Mo2CoNiPt3 [C2/m] / r2SCAN / V/N: 13.9 A^3/atom
Co3Si5 [Cmcm] / r2SCAN / V/N: 11.9 A^3/atom
CuCoO2 [C2/m] / r2SCAN+U / V/N: 9.9 A^3/atom [expt.: CuCoO2 (R-3m): volume = 10.05 Å³/atom (diffraction)]
ZnMn2SiS5 [P21] / r2SCAN+rVV10 / V/N: 21.2 A^3/atom